First-principles data

optB88-vdW run on Mg₄VN₄ (P4̄3m), +2.4% biaxial (110) strain at constant perpendicular cell length finished: DOS near EF (about ±0.2 eV) = 0.331 states/eV per atom, spin polarization near EF = 99.99 %, largest on-site spin moment = 1.041 μ_B
SCAN run on NbSTe (P6₃mc) finished: DOS near EF (about ±0.2 eV) = 1.054 states/eV per atom
DFT-LDA run on B2 NiAl (Pm-3m), at 3 GPa finished: DOS near EF (about ±0.2 eV) = 0.391 states/eV per atom, average Fermi velocity = 7.297 10⁵ m/s
PBEsol+D3(BJ) run on GeSiAs2Cl2 (Pmm2) (remark: doubtful) finished: DOS near EF (about ±0.2 eV) = 0.402 states/eV per atom
DFT-LDA run on Pb₅C₃Ge₂ (P3m1), external pressure of 1 GPa finished: DOS near EF (about ±0.2 eV) = 0.223 states/eV per atom
DFT (PBEsol) run on SnSi₄CGe₄ (Cm), -0.8% biaxial strain parallel to (001) finished: DOS near EF (about ±0.2 eV) = 0.080 states/eV per atom, total energy per atom referenced to zero strain = 1.382 meV atom⁻¹, mean biaxial stress (tension positive) = -1.368 GPa
rev-vdW-DF2 run on CoNiO₄ (Amm2) finished: DOS near EF (about ±0.2 eV) = 0.644 states/eV per atom
DFT (PBE) run on MnFeCo₂Ni₄ (P4̄m2) finished: DOS near EF (about ±0.2 eV) = 0.962 states/eV per atom, spin polarization near EF = -25.02 %, largest on-site spin moment = 3.061 μ_B
DFT-LDA run on Nb₂CSi (Pmmn), external pressure of 12 GPa finished: DOS near EF (about ±0.2 eV) = 0.577 states/eV per atom
vdW-DF-C09 run on NbWS₄ (P6̄m2) finished: DOS near EF (about ±0.2 eV) = 0.430 states/eV per atom
r2SCAN meta-GGA run on SnSi₃CGe₃ (Pmm2), -2.4% biaxial strain parallel to (001) finished: DOS near EF (about ±0.2 eV) = 0.108 states/eV per atom, total energy per atom referenced to zero strain = 12.40 meV atom⁻¹, mean biaxial stress (tension positive) = -4.298 GPa
DFT-LDA run on Ni finished: DOS near EF (about ±0.2 eV) = 1.637 states/eV per atom, average Fermi velocity = 2.915 10⁵ m/s, spin polarization near EF = -78.04 %, GH = 113.9 GPa, isotropic Young's modulus in the Voigt–Reuss–Hill (VRH) scheme = 298.3 GPa, elastic constant C11 = 352.4 GPa [lab value: shear modulus = 80 GPa, Young's modulus = 199.5 GPa (293 K, unmagnetised, soft), C11 = 261.4 GPa (single crystal, 4 K, 10 MHz pulse-echo)]
rVV10 run on ZrSi₃C₂Ge₂ (P3m1) finished: DOS near EF (about ±0.2 eV) = 0.316 states/eV per atom
vdW-DF-cx run on Pt₅SbPb (P4/mmm) finished: DOS near EF (about ±0.2 eV) = 0.658 states/eV per atom
DFT (PBEsol) run on Hg₂Sn₂S₃Te (Pmmm) finished: DOS near EF (about ±0.2 eV) = 0.313 states/eV per atom
DFT (PBEsol) run on TiW₆ (Fmmm) finished: DOS near EF (about ±0.2 eV) = 0.606 states/eV per atom
r2SCAN+rVV10 run on WCS (C2/m) finished: DOS near EF (about ±0.2 eV) = 0.388 states/eV per atom
DFT (PBE) run on CaCu5-type YCo₅, -1.5% biaxial strain parallel to (101̄0) finished: DOS near EF (about ±0.2 eV) = 1.580 states/eV per atom, spin polarization near EF = -78.65 %, largest on-site spin moment = 1.517 μ_B, total energy per atom referenced to zero strain = 4.578 meV atom⁻¹, mean biaxial stress (tension positive) = -3.620 GPa [lab value: unstrained YCo5 (CaCu5 type, P6/mmm): ordered moment = 1.72 μB (for Co, 3g site, neutron diffraction)]
PW91 run on WC-type CrC, -1% biaxial strain parallel to (0001) finished: DOS near EF (about ±0.2 eV) = 0.318 states/eV per atom, average Fermi velocity = 3.734 10⁵ m/s, total energy per atom referenced to zero strain = 3.874 meV atom⁻¹, mean biaxial stress (tension positive) = -7.005 GPa
DFT (PBEsol) run on FeNiTe₂ (P3̄m1), -2.4% biaxial strain parallel to (112̄0) finished: DOS near EF (about ±0.2 eV) = 0.914 states/eV per atom, average Fermi velocity = 3.147 10⁵ m/s, total energy per atom referenced to zero strain = 13.86 meV atom⁻¹, mean biaxial stress (tension positive) = -5.526 GPa
WC run on Ru₃Ir (Pmm2), -0.75% biaxial strain parallel to (010) finished: DOS near EF (about ±0.2 eV) = 0.814 states/eV per atom, average Fermi velocity = 5.812 10⁵ m/s
DFT (PBE) run on TiVCo₂ (Pmm2), +2.4% biaxial (001) strain at constant perpendicular cell length finished: DOS near EF (about ±0.2 eV) = 1.406 states/eV per atom, average Fermi velocity = 2.187 10⁵ m/s, mean biaxial stress (tension positive) = 9.280 GPa
optB86b-vdW run on Ti₂HfCN₂ (Imm2) finished: DOS near EF (about ±0.2 eV) = 0.368 states/eV per atom
DFT-LDA run on NiCuMg (P3m1), in the unit cell of NiCuIn finished: DOS near EF (about ±0.2 eV) = 0.606 states/eV per atom